Simulation summary

compound & symmetry & case & method & remark & result & experiment \\
\hline
CsHgBrCl$_2$ & P2$_1$/m & - & DFT-r2SCAN & - & volume 38 Å³ per atom & - \\
Cs2AgAuCl2Br4 & I4/mmm & (100) surface, 11.3 Å film & DFT-HSE06 & - & calculated band gap 1.9 eV & - \\
Sc$_4$AgCu & P4/mmm & Cd$_{\mathrm{Cu}}$, 1/4 substitution & HSEsol & doubtful & net spin moment of the cell 11.03 μB & - \\
ordered Ta$_{0.2}$Nb$_{0.8}$C & R$\bar{3}$m & neutral V$_{\mathrm{C}}$ (site 2 of 3), pure-element reservoirs, 40-atom supercell & PET-OMAD-S (machine-learned potential) & - & formation energy -0.1 eV & - \\
CsMnAs & P4/nmm & Al$_{\mathrm{Mn}}$, 1/8 substitution & DFT (LDA) & doubtful: the cell's symmetry or starting geometry may have kept it from a lower structure & density of states within about 0.4 eV of the Fermi level 0.443 states/eV per atom; spin polarisation near the Fermi level -3.08 %; net spin moment of the cell 4.198 μB & - \\
Hf$_2$VS$_6$ & R$\bar{3}$ & - & PBEsol+DMFT & - & largest lasting moment of a d shell in the paramagnet 1.061 μB; largest instantaneous moment of a d shell 1.905 μB; mass enhancement of the quasiparticles 1.961 & - \\
B-Nb2O5 & C2/c & - & DFT-PBEsol & - & volume 12 Å³ per atom & volume = 11.91 Å³/atom (diffraction) \\
NbSiC$_2$ & Pmn2$_1$ & (100) facet, t$_{film}$ = 4.8 Å & r2SCAN+D3(BJ)-ATM & - & surface energy 2.1 J/m² & - \\
Ti$_2$TaNbN$_4$ & I4/mmm & (100) facet, t$_{film}$ = 4.3 Å & DFT-r2SCAN & - & surface energy 1.3 J/m² & - \\
WPt$_6$Ag & P4/mmm & neutral V$_{\mathrm{W}}$, calculated in a cell of 32 atoms & HSE12s & - & density of states within about 0.4 eV of the Fermi level 0.648 states/eV per atom & - \\
antimony tritelluride (Sb$_2$Te$_3$) & Fdd2 & Pb$_{\mathrm{Sb}}$, 1/12 substitution & DFT-HSE06 & - & calculated widest gap near the Fermi level 0.467 eV; calculated gap between filled and empty levels 0.000 eV & undoped Sb2Te3 (layered quintuple-layer structure, R-3m): band gap = 0.2 eV (scanning tunneling spectroscopy) \\
Zr$_3$RuO & - & (110) slab, ~9 Å thick, indexed on the ordered crystal's axes & DFT (LDA) & - & work function 2.9 eV & - \\
Sr$_3$AuSn$_3$ & P$\bar{1}$ & neutral Au$_{\mathrm{Sn}}$ (next to 2 Sn), calculated in a cell of 28 atoms & DFT-r2SCAN & - & density of states within about 0.4 eV of the Fermi level 0.385 states/eV per atom & - \\
NiTi$_2$O$_5$ & Cmcm & (001) facet, t$_{film}$ = 14.8 Å & r2SCAN+rVV10 & - & calculated band gap 1.6 eV & - \\
Mg12In3Bi & P4/mmm & Cu substituting for Mg (site 1 of 5), 1 in 24 & DFT-r2SCAN & doubtful & density of states within about 0.4 eV of the Fermi level 0.350 states/eV per atom & - \\
TiWO4 & Pnc2 & - & PBEsol+DMFT & - & calculated band gap 0.0 eV & - \\